Computed values

calcium nickel nitride [P4/mmm, no. 123] by r2SCAN+rVV10 -> V/N 15 Å3/atom [experimental value: CaNiN (P42/mmc): volume 14.98 Å³/atom (diffraction)]
Fe$_4$VMgSi$_2$ [P4/mmm, no. 123] by DFT-PBEsol -> E$_{form}$ -0.4 eV per atom
CuSrN [P4$_2$/mmc, no. 131], temperature: 300, doping: 20 by r2SCAN with spin-orbit coupling -> transport effective mass of electrons for n = 10²⁰ cm⁻³ at 300 K 0.31 m₀, hole m*$_{cond}$ at p = 10²⁰ cm⁻³ and 300 K 0.85 m₀, p-type power factor maximised over carrier concentration at 300 K for a 10 fs scattering time 27.5 μW/(cm K²), best-axis power factor S²σ at optimal hole doping at 300 K for a relaxation time of 10 fs 39.7 μW/(cm K²)
AuZn2 [Fd-3m] by DFT-r2SCAN -> volumetric mass density 12.19 g/cc, energy of cohesion 2.20 eV per atom, Fermi-level density of states 0.161 per eV per atom